DFT results

| crystal | space group | case | theory | result | measured |
|---|---|---|---|---|---|
| hcp Mg | P63/mmc | - | LDA | volume 22 Å³/atom | volume = 23.79 Å³/atom (diffraction) |
| Mg3ZnO4 | Pm-3m | -1% biaxial strain in the (001) plane | PBE0@PBE | computed band-gap energy 5.0 eV | - |
| Mg2Ni3N | R-3m | - | r2SCAN | lowest optical phonon frequency at Γ (imaginary shown as negative) -304.5 1/cm | - |
| Al3As2Sb | I-4m2 | - | PET-OMAD-S (machine-learned potential) | E_f -0.3 eV per atom | - |